C20H20S2 (P-1): theory against experiment

Volume. Calculations give 9.632 Å³/atom with HSE06+D3, 9.401 Å³/atom with r²SCAN+D3(BJ), 9.506 Å³/atom with HSE06+D3(BJ), 9.468 Å³/atom with PET-MAD-S 1.6+D3(BJ) (machine-learned potential), 9.35 Å³/atom with r²SCAN+rVV10 and 9.341 Å³/atom with rVV10. In the lab it is 10.03 Å³/atom (300 K, diffraction).